{"compound": "CuLaBa3As4", "space_group": "Pmmn, orthorhombic", "system": "nonmagnetic calculation", "method": "DFT-r2SCAN", "volume [Å³/atom]": 31.4}
{"compound": "CoMn3P3", "space_group": "Pnma, orthorhombic", "method": "r2SCAN+rVV10", "volume [Å³/atom]": 12.8}
{"compound": "LaCa", "space_group": "R-3m, rhombohedral", "system": "nonmagnetic calculation", "method": "DFT-r2SCAN", "volume [Å³/atom]": 39.9}
{"compound": "Zn7Hf9", "space_group": "Pm-3m, cubic", "method": "DFT-r2SCAN", "volume [Å³/atom]": 18.2}
{"compound": "Sm4Ba3O9", "space_group": "R-3c, rhombohedral", "method": "r2SCANh", "volume [Å³/atom]": 18.1}
{"compound": "PtTaTe3", "space_group": "P21/c, monoclinic", "method": "r2SCAN+rVV10", "volume [Å³/atom]": 25.9}
{"compound": "IrSiO4", "space_group": "P1", "method": "DFT-r2SCAN", "volume [Å³/atom]": 11.7}
{"compound": "CrCaBaF7", "space_group": "P2/c, monoclinic", "method": "DFT-HSE06", "volume [Å³/atom]": 14.3}
{"compound": "Ti5As2", "space_group": "P21/m, monoclinic", "method": "r2SCAN+rVV10", "volume [Å³/atom]": 16.1}
{"compound": "In4C4PH12ClF12", "space_group": "F-43m, cubic", "method": "DFT-r2SCAN", "volume [Å³/atom]": 11.1}
{"compound": "dhcp lanthanum metal", "space_group": "P63/mmc, hexagonal", "method": "DFT-r2SCAN", "volume [Å³/atom]": 37.3, "observed": "volume = 37.42 Å³/atom (diffraction)"}
{"compound": "K4GeO3N2H4", "space_group": "P21/c, monoclinic", "method": "DFT-r2SCAN", "volume [Å³/atom]": 14.6}